DFT results

[rev-vdW-DF2] CoSbH₃ (space group No. 63): density = 5.671 g/cm³, mean distance to the nearest neighbour = 1.476 Å, lattice constant a = 3.246 Å, lattice constant c = 4.870 Å, mean distance from the Sb site to its 3 nearest neighbours = 2.410 Å
[DFT (PBEsol)] LuNi₄Sn intermetallic (space group No. 216), biaxial ε_∥ = +0.5%, (001) plane: density = 10.68 g/cm³, mean distance to the nearest neighbour = 2.569 Å, shortest distance from Ni to its first shell of neighbours = 2.430 Å, longest distance from Ni to its first shell of neighbours = 2.451 Å, strain normal to the (001) plane = -0.588 %
[DFT (PBEsol)] Th₂Zn₁₇ intermetallic (space group No. 166): density = 8.806 g/cm³, mean distance to the nearest neighbour = 2.606 Å, lattice constant a = 8.897 Å, lattice constant c = 13.00 Å, mean distance from the Zn site to its first shell of neighbours = 2.690 Å [experimental value: a = 9.03, c = 13.2 Å (Th2Zn17 type, hexagonal axes)]
[DFT (PBE)] rock salt TiN, ε_[001] = -2%, uniaxial: density = 5.429 g/cm³, mean distance to the nearest neighbour = 2.081 Å, shortest distance from N to its first shell of neighbours = 2.081 Å, longest distance from N to its first shell of neighbours = 2.132 Å, mean transverse strain = 0.401 % [experimental value: unstrained TiN (NaCl type, Fm-3m): density = 5.398 g/cm³ (298 K, theoretical density from lattice constant)]
[r2SCAN meta-GGA] strontium zirconium hafnium oxide Sr₂ZrHfO₆ (space group No. 225): density = 6.385 g/cm³, lattice constant a = 8.256 Å
[DFT (PBEsol)] CoRuAl₂ intermetallic (space group No. 123): density = 7.227 g/cm³, mean distance to the nearest neighbour = 2.505 Å, lattice constant a = 2.913 Å, lattice constant c = 5.794 Å, mean distance from the Ru site to its 14 nearest neighbours = 2.700 Å
[DFT (PBE)] B2 MnZn, biaxial ε_∥ = -1.2%, (001) plane: density = 7.212 g/cm³, mean distance to the nearest neighbour = 2.621 Å, shortest distance from Zn to its first shell of neighbours = 2.621 Å, longest distance from Zn to its first shell of neighbours = 2.621 Å, strain normal to the (001) plane = 2.477 %
[DFT (PBE)] KNaZn2F6 (space group Fm-3m), -1.5% uniaxial strain along [001]: density = 3.732 g/cm³, mean distance to the nearest neighbour = 2.206 Å, shortest distance from K to its first shell of neighbours = 2.881 Å, longest distance from K to its first shell of neighbours = 2.909 Å, mean transverse strain = 0.420 %
[DFT (PBE)] Ag2In2IClBr2 (space group P4mm): density = 4.268 g/cm³, mean distance to the nearest neighbour = 2.892 Å, lattice constant a = 5.532 Å, lattice constant c = 9.758 Å, mean distance from the Ag site to its 2 nearest neighbours = 2.766 Å
[DFT (PBE)] hafnium tungsten oxide HfWO₅ (space group No. 31): density = 7.196 g/cm³, mean distance to the nearest neighbour = 1.899 Å, lattice constant a = 3.851 Å, lattice constant b = 3.958 Å, lattice constant c = 13.39 Å, mean distance from the Hf site to its first shell of neighbours = 1.990 Å
[DFT (PBEsol)] LiAu intermetallic (space group No. 166): density = 11.03 g/cm³, mean distance to the nearest neighbour = 2.707 Å, lattice constant a = 2.880 Å, lattice constant c = 12.82 Å, shortest distance from Au to another atom = 2.707 Å
[rVV10] AlB₂As₃ (space group No. 156): density = 4.226 g/cm³, mean distance to the nearest neighbour = 2.214 Å, lattice constant a = 3.409 Å, lattice constant c = 21.34 Å, mean distance from the As site to its first shell of neighbours = 2.287 Å
[DFT (PBE)] eta-Cu2In (space group P63/mmc): density = 8.624 g/cm³, mean distance to the nearest neighbour = 2.618 Å, lattice constant a = 4.467 Å, lattice constant c = 5.390 Å, mean distance from the Cu site to its first shell of neighbours = 2.836 Å [experimental value: a = 4.278, c = 5.249 Å (Ni2In type)]
[DFT (PBEsol)] lithium tantalum oxide LiTaO₃ (space group No. 62): density = 7.711 g/cm³, mean distance to the nearest neighbour = 1.927 Å, lattice constant a = 5.072 Å, lattice constant b = 8.535 Å, lattice constant c = 4.693 Å, shortest distance from Ta to another atom = 1.919 Å [experimental value: LiTaO3 (trigonal (3m), R3c): density = 7.46 g/cm³ (single crystal)]
[DFT (PBEsol)] CdIn2S4 (space group Fd-3m): density = 4.882 g/cm³, mean distance to the nearest neighbour = 2.553 Å, lattice constant a = 10.86 Å, mean distance from the In site to its 6 nearest neighbours = 2.616 Å [experimental value: density = 4.85 g/cm³ (cadmoindite), a = 10.854 Å (powder X-ray diffraction)]
[DFT (PBE)] calcium titanium niobium oxide Ca₂TiNbO₆ (space group No. 123): density = 4.240 g/cm³, mean distance to the nearest neighbour = 2.111 Å, lattice constant a = 3.958 Å, lattice constant c = 7.924 Å, mean distance from the Ca site to its 12 nearest neighbours = 2.804 Å
[DFT (PBE)] ZnAl₂P₂I₂ (space group No. 42), ordered C2 structure with 100% unlike-atom pairs: density = 3.379 g/cm³, mean distance to the nearest neighbour = 2.425 Å
[DFT (PBE)] TaWCSi (space group No. 160): density = 12.30 g/cm³, mean distance to the nearest neighbour = 2.280 Å, lattice constant a = 3.106 Å, lattice constant c = 19.63 Å, mean distance from the W site to its 3 nearest neighbours = 2.115 Å
[r2SCAN meta-GGA] strontium chromium titanium oxide Sr₂CrTiO₆ (space group No. 225): density = 5.326 g/cm³, mean distance to the nearest neighbour = 2.083 Å, lattice constant a = 7.735 Å, mean distance from the Ti site to its 6 nearest neighbours = 1.952 Å
[DFT (PBE)] magnesium tin oxide MgSnO₂ (space group No. 156): density = 4.292 g/cm³, mean distance to the nearest neighbour = 2.089 Å, lattice constant a = 3.423 Å, lattice constant c = 26.69 Å, mean distance from the Sn site to its 4 nearest neighbours = 2.495 Å
[DFT (PBE)] B₄Sb₂AsP (space group No. 111): density = 5.273 g/cm³, mean distance to the nearest neighbour = 2.096 Å, lattice constant a = 4.968 Å, lattice constant c = 5.010 Å, mean distance from the B site to its 4 nearest neighbours = 2.161 Å
[DFT (PBEsol)] Sr2SbNbO6 (space group Pmm2): density = 5.066 g/cm³, mean distance to the nearest neighbour = 2.063 Å, lattice constant a = 4.006 Å, lattice constant b = 7.948 Å, lattice constant c = 5.002 Å, mean distance from the Sb site to its 5 nearest neighbours = 2.197 Å
[DFT (PBE)] Mg4PdO6 (space group R-3c): density = 4.055 g/cm³, mean distance to the nearest neighbour = 2.025 Å, lattice constant a = 9.067 Å, lattice constant c = 10.34 Å, mean distance from the Mg site to its first shell of neighbours = 2.401 Å
[DFT (PBE)] ordered Ag₂Se₀.₂₅S₀.₇₅ (space group No. 221): density = 6.943 g/cm³, mean distance to the nearest neighbour = 2.709 Å, lattice constant a = 6.285 Å, mean distance from the Ag site to its 10 nearest neighbours = 2.974 Å